First-principles data

We ran r2SCAN+rVV10 on Fe2AsI (P-6m2) (on the lattice of Fe2AsBr) and found that its DOS within ~0.2 eV of EF is 0.951 states/eV per atom, its average Fermi velocity is 2.511 10⁵ m/s, its spin polarization near the Fermi level is -43.05 % and its largest on-site spin moment is 2.130 μ_B.
When monoclinic LaAlSi2O7 (C2) is calculated with GGA-PBEsol, the E_f is -3.00 eV atom⁻¹.
We ran MACE-MPA-0 (machine-learned potential) on tetragonal ordered PbHf0.5Ti0.5O3 (I4/m) (remark: without LO-TO splitting) and found that its maximum zone-center phonon frequency (no LO-TO splitting) is 763 cm⁻¹.
When monoclinic Ti2IrRuSi4 (Pm) is calculated with GGA-PBEsol, the DOS within ~0.2 eV of EF is 0.607 states/eV per atom.
We ran r²SCAN on rhombohedral Lu4Ti3O12 (R-3) (-2% biaxial strain in the (0001) plane) and found that its volume per atom is 11.0 Å^3/atom.
We ran TPSS on tetragonal Sr2TiIrO6 (P4/mmm) and found that its DOS within ~0.2 eV of EF is 0.386 states/eV per atom.
When orthorhombic Ti2TaAl3 (Pmmm) (+3% biaxial strain in the (100) plane, other dimensions held) is calculated with SevenNet-0 (machine-learned potential), the ΔE vs. the undeformed cell is 24.87 meV atom⁻¹ and the mean biaxial stress (tension positive) is 7.450 GPa.
We ran r²SCAN on SnSi4C (P3m1) (+0.8% biaxial strain in the (0001) plane) and found that its ΔE vs. the undeformed cell is 1.053 meV atom⁻¹ and its mean biaxial stress (tension positive) is 1.273 GPa.
When WMoO6 (P4mm) is calculated with PW91, the lowest optical phonon frequency at Γ (imaginary shown as negative) is -697.5 cm⁻¹.
We ran GGA-PBEsol on monoclinic manganese(II) metavanadate (-1% biaxial strain in the (010) plane) and found that its a is 9.174 angstrom, its unit cell dimension b is 3.519 angstrom, its length of lattice vector c is 6.493 angstrom, its density is 4.375 g/cm^3, its mean nearest-neighbour (NN) spacing is 1.762 angstrom and its shortest center-to-vertex distance in the Mn coordination polyhedron is 1.962 angstrom. As measured, MnV2O6 (C2/m) has a = 9.301, b = 3.532, c = 6.752 Å (powder XRD, on the paper's own axes).
We ran r²SCAN on ScTaO4 (Cmc21) and found that its calculated minimum vertical band gap is 3.876 eV.
When orthorhombic In2AlN3 (Immm) is calculated with r²SCAN, the electron band mass is 0.15 m_0.
We ran GGA-PBEsol on La3Al3N2O6 (Cm) and found that its calculated minimum vertical band gap is 2.498 eV.
When monoclinic ordered In2S2.5Se0.5 (C2) is calculated with PET-OMAD-S (machine-learned potential), the lowest optical phonon frequency at Γ (imaginary shown as negative) is 56.03 cm⁻¹.
When trigonal CdPtSe2 (P-3m1) is calculated with GGA-PBE, the calculated E_gap is 0.00 eV.
When cubic SrPbTiSnSe6 (F-43m) is calculated with DFT-LDA, the DOS within ~0.2 eV of EF is 0.543 states/eV per atom.
When Ti3P-type Ta3Si (-0.8% uniaxial strain along [001]) is calculated with r²SCAN, the a is 10.19 angstrom, the length of lattice vector c is 5.150 angstrom, the density is 14.17 g/cm^3, the mean nearest-neighbour (NN) spacing is 2.573 angstrom, the shortest center-to-vertex distance in the Ta coordination polyhedron is 2.564 angstrom and the longest center-to-vertex distance in the Ta coordination polyhedron is 3.208 angstrom. In the lab, unstrained Ta3Si (PTi3 type, P42/n) shows a = 10.193, c = 5.175 Å and a density of 14.11 g/cm³.
When TaNbO4 (P-421m) is calculated with PET-OMat-S (machine-learned potential), the elastic stiffness constant C44 is 69.06 GPa.
We ran DFT-LDA on tetragonal TiWO5 (I4mm) and found that its volume per atom is 17.0 Å^3/atom.
We ran HSE06@PBE on B2 caesium iodide (at 4.5 GPa) and found that its calculated E_gap is 4.72 eV. Experimentally, CsI (Pm-3m) has a band gap of 6.14 eV (at 9 K, by three-photon spectroscopy, on a single crystal).
We ran GGA-PBEsol on AgAlTe2 (P-3m1) (+3% biaxial strain in the (0001) plane) (remark: without LO-TO splitting) and found that its maximum zone-center phonon frequency (no LO-TO splitting) is 266 cm⁻¹.
We ran GGA-PBEsol on tetragonal ordered Nb4NiSn0.5Si0.5 (P422) (+0.75% biaxial strain in the (110) plane) and found that its a is 6.255 angstrom, its length of lattice vector c is 5.088 angstrom, its density is 8.404 g/cm^3, its mean nearest-neighbour (NN) spacing is 2.559 angstrom, its shortest center-to-vertex distance in the Sn coordination polyhedron is 2.544 angstrom and its longest center-to-vertex distance in the Sn coordination polyhedron is 2.814 angstrom.
We ran CHGNet 0.3.0 (machine-learned potential) on orthorhombic YVO3 (Imma) (-1% uniaxial strain along [010]) and found that its ΔE vs. the undeformed cell is 0.400 meV atom⁻¹ and its σ (uniaxial, tension positive) is -1.037 GPa.
We ran PET-OMat-S (machine-learned potential) on tetragonal GeSi2C3 (I-4m2) and found that its Voigt–Reuss–Hill shear modulus is 165.9 GPa, its Young's modulus (Voigt–Reuss–Hill average) is 386.4 GPa, its elastic stiffness constant C11 is 445.3 GPa, its elastic stiffness constant C12 is 19.05 GPa, its elastic stiffness constant C13 is 113.0 GPa and its elastic stiffness constant C33 is 346.4 GPa.
When orthorhombic ordered Ni2Ge0.25Si0.75 (Imm2) (at 6 GPa) is calculated with GFN1-xTB (tight binding), the volume per atom is 11.7 Å^3/atom.
We ran PBE+D3(BJ) on hexagonal ordered W0.5Mo0.5Se2 (P-6m2) (-0.75% biaxial strain in the (0001) plane) and found that its ΔE vs. the undeformed cell is 1.695 meV atom⁻¹ and its mean biaxial stress (tension positive) is -1.752 GPa.
When monoclinic Zr6CB5 (C2/m) is calculated with GGA-PBE, the DOS within ~0.4 eV of EF is 0.488 states/eV per atom.
When rhombohedral ordered AlP0.2As0.8 (R3m) is calculated with MACE-MPA-0 (machine-learned potential), the volume per atom is 22.8 Å^3/atom.
We ran WC on orthorhombic CaCd2S3 (Cmmm) and found that its DOS within ~0.2 eV of EF is 0.183 states/eV per atom.
When orthorhombic ordered W0.25Mo0.75S2 (Imm2) is calculated with optB86b-vdW (remark: doubtful: it includes the strain energy of another functional's geometry), the E_f is -1.04 eV atom⁻¹.
When tetragonal Mn6AgZnN2 (P4/mmm) (+3% uniaxial strain along [110]) is calculated with SevenNet-0 (machine-learned potential), the ΔE vs. the undeformed cell is 2.819 meV atom⁻¹ and the σ (uniaxial, tension positive) is 2.547 GPa.
We ran r²SCAN on Ga4SeTe5 (Cm) (on the lattice of Sb4SeTe5) and found that its calculated E_gap is 0.00 eV.